DFT results

CaAgAl4Ge2 (R-3m, #166) was studied in PET-OMat-S (machine-learned potential) (remark: without LO-TO splitting), where its highest zone-center phonon equals 283 cm-1. Within PET-MAD-S 1.6 (machine-learned potential), Cd3Hg4SSe6 (Cm, #8) is found to have a formation energy of -0.47 eV/atom. Within LAK, CsKGe2Sb2 (P3m1, #156) is found to have a calculated smallest direct gap of 0.403 eV. InMnVF6 (P312, #149) (uniaxial strain ∥ [11-20]: -1.2%) was studied in DFT-HSE06, where its largest spin moment on one atom equals 4.645 μB. Within DFT-PBEsol, Ag3NO3Se (R3c, #161) (ε = +1.5% along [1-100], all other strain components zero) is found to have an energy relative to the unstrained cell of 0.533 meV/atom and a uniaxial stress, positive in tension of 1.072 GPa. Within EAM (force field), hcp aluminium is found to have a shear modulus (Hill average) of 24.47 GPa, a Young's modulus (Hill average) of 66.71 GPa, an elastic constant C11 of 129.2 GPa, an elastic constant C12 of 70.36 GPa, an elastic constant C13 of 53.00 GPa and an elastic constant C33 of 123.6 GPa. Experiment gives Al (Fm-3m) a shear modulus of 26 GPa (typical value) and a Young's modulus of 68 GPa (wrought/cast). Within r2SCAN+D3(BJ), pentaerythritol (C5H12O4) is found to have a hole mass (harmonic mean over directions) of 3.058 m_e. Within DFT-PBEsol, CoCuAl (F-43m) is found to have a formation energy of 0.23 eV/atom. disodium acetylide (Fm-3m, #225) was studied in PET-OMat-S (machine-learned potential), where its volume equals 19.7 Å³/atom. When NaC (I41/acd) is measured, the volume is 18.29 Å³/atom (diffraction). KSmTe2 (R-3m, #166) was studied in DFT-PBEsol, where its formation energy equals -1.28 eV/atom. Within WC, SrAgTeCl (P4/nmm) is found to have a hole mass (harmonic mean over directions) of 0.465 m_e. Within HSE06+D3, BTe3O3F15 (P63/m) (+1.5% biaxial strain in the (0001) plane) is found to have a volume of 15.4 Å³/atom. Experiment gives unstrained BTe3O3F15 (P63/m) a volume of 15.40 Å³/atom (diffraction). Within optB88-vdW, LaAuCu2 (R3m, #160) (remark: doubtful: it includes the strain energy of another functional's geometry) is found to have an energy relative to the Amm2 structure of 44.00 meV/atom. Hf2Fe2RhPdAl2 (P-4m2, #115) was studied in DFT-PBEsol, where its density of states within about 0.2 eV of the Fermi level equals 0.481 states/eV per atom and its spin polarisation near the Fermi level equals 3.80 %. GaBPAs (R3m, #160) (+2.4% (0001) biaxial strain) was studied in DFT-HSE06, where its lattice constant a equals 3.697 Å, its lattice constant c equals 17.79 Å, its density equals 4.409 g/cm³, its mean distance to the nearest neighbour equals 2.113 Å, its shortest distance from P to its first shell of neighbours equals 1.956 Å and its longest distance from P to its first shell of neighbours equals 1.956 Å. Within M08-HX, spinel zinc gallium oxide (Fd-3m, #227) (+1.5% (001) biaxial strain) is found to have a calculated band gap of 7.86 eV. Within DFT-HSE06, ruthenium diselenide (P42/mnm, #136) is found to have a calculated band gap of 0.00 eV. In experiments on RuSe2 (Pa-3), the band gap is 0.9 eV. Mn8Al (I4/mmm, #139) was studied in DFT-r2SCAN (remark: doubtful), where its magnetic moment equals 0.75 μB/atom. Within HISS, Sc6GeTe3Se2 (C2/m, #12) is found to have a volume of 22.7 Å³/atom. AuIn5 (Cmmm, #65) was studied in DFT-PBEsol, where its volume equals 23.5 Å³/atom. CrPtF6 (P-1, #2) (alternating spin-up and spin-down (100) planes) was studied in DFT-HSE06 (remark: doubtful: it includes the strain energy of another functional's geometry), where its energy relative to the ferromagnetic start equals -13.68 meV per Cr atom. C6H6O7 (P212121, #19) (under 1 GPa) was studied in rVV10 (remark: doubtful), where its hole mass (harmonic mean over directions) equals 8.365 m_e. Within WC, Ag3InSn2 (P6/mmm, #191) is found to have a density of states within about 0.2 eV of the Fermi level of 0.349 states/eV per atom. Within Stillinger-Weber (force field), CdZn3Se2Te2 (Pmm2, #25) is found to have a lowest optical phonon at the zone centre (negative if imaginary) of 53.50 cm⁻¹.